Q: What does PBEsol give for a zinc dopant on a cadmium site (ZnCd) (site 1 of 2) in monoclinic magnesium cadmium telluride MgCdTe2 (No. 8) (1 out of 12)?
A: The calculated largest energy gap near the Fermi level is 1.465 eV and the calculated HOMO-LUMO gap is 1.465 eV.

Q: What does r2SCAN give for a tin dopant on an aluminum site (SnAl) in orthorhombic AlAsInP (No. 24) (1 out of 8)?
A: The calculated largest energy gap near the Fermi level is 1.339 eV and the calculated HOMO-LUMO gap is 0.000 eV.

Task: estimate the HSE06 result for a tellurium dopant on an iodine site (TeI) (site 2 of 5) in triclinic yttrium nickel iodide Y6NiI10 (No. 2) (doped with 10% tellurium).
Answer: calculated largest energy gap near the Fermi level 1.220 eV, calculated HOMO-LUMO gap 0.730 eV, total spin moment per cell 1 μ_B and maximum local spin moment 0.182 μ_B

Task: estimate the GW (G₀W₀@r²SCAN) result for tetragonal copper zinc aluminum sulfide CuZn2AlS4 (No. 121).
Answer: calculated largest energy gap near the Fermi level 2.752 eV and calculated HOMO-LUMO gap 2.752 eV

Q: What does r2SCAN give for the neutral tellurium self-interstitial (Te_i) in tetragonal Pb4Se3Te (No. 139) (cell size N_atoms = 32)?
A: The calculated largest energy gap near the Fermi level is 0.411 eV and the calculated HOMO-LUMO gap is 0.411 eV.

Q: What does r2SCAN give for trigonal MgSe2Te4Zn5 (No. 156)?
A: The calculated largest energy gap near the Fermi level is 1.248 eV and the calculated HOMO-LUMO gap is 1.248 eV.

Q: What does BLYP give for the neutral aluminum vacancy (VAl) (site 1 of 6) in monoclinic Al6As2P3Sb (No. 8) (cell size N_atoms = 36) (remark: doubtful: the moment doesn't fit the electron count, so bands are partly filled on this k-mesh)?
A: The calculated largest energy gap near the Fermi level is 0.429 eV and the calculated HOMO-LUMO gap is 0.000 eV.

Task: estimate the SCAN+rVV10 result for a neutral germanium antisite on the cadmium site (GeCd) in tetragonal Ag2CdGeTe4 (No. 82) (cell size N_atoms = 32).
Answer: calculated largest energy gap near the Fermi level 0.244 eV and calculated HOMO-LUMO gap 0.127 eV

Task: estimate the evGW0@r²SCAN result for chalcopyrite zinc tin phosphide.
Answer: calculated largest energy gap near the Fermi level 1.547 eV and calculated HOMO-LUMO gap 1.547 eV
In experiments on it, the band gap is 1.66 eV (chalcopyrite, at Γ).

Task: estimate the HSE06 result for monoclinic ClO4Sb3 (No. 13).
Answer: calculated largest energy gap near the Fermi level 4.029 eV and calculated HOMO-LUMO gap 4.029 eV

Q: What does HISS give for orthorhombic uranium lead oxide UPbO4 (No. 57)?
A: The calculated largest energy gap near the Fermi level is 4.040 eV and the calculated HOMO-LUMO gap is 4.040 eV.

Q: What does HSE06 give for the neutral aluminum vacancy (VAl) (next to 1 As and 3 P) in trigonal Al2AsIn2P3 (No. 156) (cell size N_atoms = 32) (remark: doubtful: the moment doesn't fit the electron count, so bands are partly filled on this k-mesh)?
A: The calculated largest energy gap near the Fermi level is 0.709 eV, the calculated HOMO-LUMO gap is 0.000 eV, the total spin moment per cell is 2 μ_B and the maximum local spin moment is 0.268 μ_B.

Task: estimate the HSE06 result for the neutral oxygen vacancy (Vac_O) (next to 1 Ta and 2 V) in monoclinic vanadium tantalum oxide VTaO4 (No. 13) (cell size N_atoms = 24) (remark: doubtful).
Answer: calculated largest energy gap near the Fermi level 1.192 eV

Task: estimate the evGW@r²SCAN result for a sodium dopant on a rubidium site (NaRb) in orthorhombic RbI3 (rubidium triiodide) (No. 62) (1 out of 8).
Answer: calculated largest energy gap near the Fermi level 4.283 eV and calculated HOMO-LUMO gap 4.283 eV

Q: What does HSE06 give for a cadmium dopant on an yttrium site (CdY) in monoclinic yttrium scandium indium nitride YSc2InN4 (No. 12) (1 out of 4)?
A: The calculated largest energy gap near the Fermi level is 2.068 eV and the calculated HOMO-LUMO gap is 0.000 eV.

Q: What does LDA give for a neutral H interstitial in Ga6NP2As3 (C2) (36-atom cell)?
A: The calculated largest energy gap near the Fermi level is 0.350 eV and the calculated HOMO-LUMO gap is 0.000 eV.

Task: estimate the HSE06+D3(BJ) result for triclinic TeI4 (tellurium tetraiodide) (No. 2).
Answer: calculated largest energy gap near the Fermi level 1.804 eV and calculated HOMO-LUMO gap 1.804 eV

Q: What does DD-r²SCANH give for the neutral selenium vacancy (VSe) in tetragonal K2Na2SSe (No. 99) (cell size N_atoms = 48) (remark: doubtful)?
A: The calculated largest energy gap near the Fermi level is 2.372 eV.

Task: estimate the r2SCAN result for orthorhombic barium magnesium phosphide Ba2MgP2 (No. 72).
Answer: calculated largest energy gap near the Fermi level 0.934 eV and calculated HOMO-LUMO gap 0.934 eV

Q: What does PBEsol give for the neutral silver vacancy (VAg) (site 1 of 2) in monoclinic Ag2SiTe3 (No. 14) (cell size N_atoms = 24)?
A: The calculated largest energy gap near the Fermi level is 0.446 eV and the calculated HOMO-LUMO gap is 0.000 eV.

Q: What does HLE17 give for monoclinic Be16O15P (No. 8)?
A: The calculated largest energy gap near the Fermi level is 4.093 eV and the calculated HOMO-LUMO gap is 1.396 eV.

Q: What does HSE06 give for Pb2CoTeO6 (C2/m)?
A: The calculated largest energy gap near the Fermi level is 3.080 eV, the calculated HOMO-LUMO gap is 3.080 eV and the maximum local spin moment is 2.699 μ_B.
As measured, Pb2CoTeO6 (P21/c) has an ordered moment of 2.43 μB (for Co, at 5 K, by neutron diffraction, on a powder).

Task: estimate the HSE06+SOC result for monoclinic As2Se3 (P21/c).
Answer: calculated largest energy gap near the Fermi level 2.079 eV and calculated HOMO-LUMO gap 2.079 eV
Measurements on it find an optical gap of 2.0 eV (monoclinic, single crystal, 10 K, direct-transition fit to absorption edge).

Task: estimate the RS-DDH result for trigonal GaIn3S2Se2 (No. 156).
Answer: calculated largest energy gap near the Fermi level 1.492 eV and calculated HOMO-LUMO gap 1.492 eV